copper indium phosphorus selenide, 2D slab, -1% uniaxial strain along a shortest lattice vector by PBEsol => E_vac − E_VBM 4.99 eV
orthorhombic HfZrSi2O8 in C222, on the lattice of HfZrTi2O8 by PBEsol => nearest-neighbor distance averaged over all atoms 1.891 Å, average distance from the Si site to its 6 nearest neighbors 1.905 Å
tetragonal Al3As2Sb in I-4m2, +1.5% uniaxial strain along [001], other dimensions held by r2SCAN => nearest-neighbor distance averaged over all atoms 2.522 Å, d_min(Sb–first shell) 2.636 Å, maximum distance from Sb to its first-shell neighbors 2.636 Å
rhombohedral Ga2Al5P2As5 in R3m by PBE => mean atomic volume 22.8 Å³ per atom
trigonal CdZnSe2 in P3m1 by PBEsol => mean atomic volume 25.2 Å³ per atom
ZnIn2O4 in Pnma, -2.4% uniaxial strain along [100] by PBEsol => unit-cell parameter a 10.17 Å, unit-cell parameter b 3.313 Å, cell parameter along the c axis 10.67 Å, D_calc 6.629 g cm⁻³, nearest-neighbor distance averaged over all atoms 1.993 Å, d_min(O–first shell) 1.836 Å
chalcopyrite lithium gallium ditelluride in I-42d by PBE => electron effective mass 0.24 m_0
rhombohedral scandium(III) oxide in R-3c, -3% uniaxial strain along [1-100], other dimensions held by r2SCAN => E(ε) − E(0) 11.37 meV/atom, σ_uniaxial (tensile > 0) -10.60 GPa
orthorhombic NaIO2F2 in Cmcm by LAK (remark: doubtful) => hole effective mass m_h* harmonically averaged over directions 1.857 m_0
monoclinic ZrTiS2Se2 in Pm by PBE+D3(BJ) => d_min(Se–first shell) 2.570 Å, maximum distance from Se to its first-shell neighbors 2.675 Å
rhombohedral zirconium titanate in R-3m by MACE-MPA-0 (machine-learned potential) => mean atomic volume 10.4 Å³ per atom
orthorhombic CTiO4 in Cmmm by PBEsol => D_calc 4.210 g cm⁻³, nearest-neighbor distance averaged over all atoms 1.714 Å, unit-cell parameter a 6.111 Å, unit-cell parameter b 6.179 Å, cell parameter along the c axis 2.588 Å, average distance from the C site to its 6 nearest neighbors 1.679 Å
tungsten(IV) sulfide, 2D slab by HSE06 => E_vac − E_VBM 6.08 eV
cubic MnFeGa4O8 in F-43m, -1.2% uniaxial strain along [110] by PBEsol (remark: not the ground state) => max. atomic spin moment m_s 4.362 μ_B, E(ε) − E(0) 0.959 meV/atom, σ_uniaxial (tensile > 0) -2.296 GPa
tetragonal TlGaSeTe in P4/mbm by LDA => ΔE_f -0.43 eV per atom
HfO2 in P42/nmc, -0.8% uniaxial strain along [100] by vdW-DF2 => mean atomic volume 12.0 Å³ per atom; vs experiment: unstrained HfO2 (P21/c): volume = 11.53 Å³/atom (diffraction)
R-phase bismuth iron oxide, +0.75% biaxial strain in the (0001) plane by r2SCAN => theoretical lowest direct bandgap 1.891 eV
Ta5Ge3 in I4/mcm, -0.75% biaxial strain in the (001) plane by PBEsol => theoretical VBM–CBM gap 0.00 eV; vs experiment: unstrained Ta5Ge3 (α, I4/mcm): band gap = 0 eV (metallic, no gap)
La2Mg3Cd5 in Amm2 by MS2 (remark: doubtful: it includes the strain energy of another functional's geometry) => ΔE_f -0.19 eV per atom
TiPdSi2 in Pmc21, -1% biaxial strain in the (100) plane by r2SCAN => electronic DOS in a window of about ±0.2 eV centered on the Fermi energy 0.381 states/eV per atom
cubic ZnCd3Te4 in P-43m, -2.4% uniaxial strain along [110] by PBE => theoretical lowest direct bandgap 0.610 eV
trigonal tellurium by PBEsol (remark: doubtful) => nearest-neighbor distance averaged over all atoms 2.904 Å
monoclinic ZrSi3Ge4 in Cm by r2SCAN => ΔE_f 0.00 eV per atom
PbMg4SeTe4 in R3m by LDA (remark: doubtful) => hole effective mass m_h* harmonically averaged over directions 0.945 m_0
Rb6BiAs in P4/mmm, at 6 GPa by PBE+D3 => mean atomic volume 31.7 Å³ per atom
tetragonal BaO2 in I4/mmm, +3.6% shear strain between [001] and [100] by LAK => theoretical lowest direct bandgap 2.820 eV
Fe3Ni2 in Fmmm, +1% biaxial strain in the (001) plane by MACE-MPA-0 (machine-learned potential) => E(ε) − E(0) 2.025 meV/atom, average in-plane stress (tensile positive) 2.724 GPa
hexagonal MnRuAs in P-62m, -3% biaxial strain in the (0001) plane by PBEsol => (0001) out-of-plane strain 3.428 %
InGaAlSb3 in Imm2 by PW91 => theoretical lowest direct bandgap 0.217 eV
monoclinic Ni4SiGe3 in Pm, -1.6% biaxial strain in the (100) plane by PBEsol => mean atomic volume 12.6 Å³ per atom
SrCa2MgGe2 in Pmn21 by PBE => mean atomic volume 29.3 Å³ per atom
NaMnF3 in Pm-3m by TPSS (remark: doubtful: it includes the strain energy of another functional's geometry) => ΔE_f -2.44 eV per atom